Simulation summary

As measured, Ti6O (P-31m) has a volume of 15.43 Å³/atom (diffraction). At the DFT (r2SCAN) level, Ti6O (space group P-31m, No. 162) shows a volume of 15.3 Å^3/atom.

Experiment gives YNbO4 (C2/c) a volume of 12.22 Å³/atom (diffraction). At the DFT (PBEsol) level, YNbO4 (yttrium niobate) (space group Cmmm, No. 65) shows a volume of 13.1 Å^3/atom.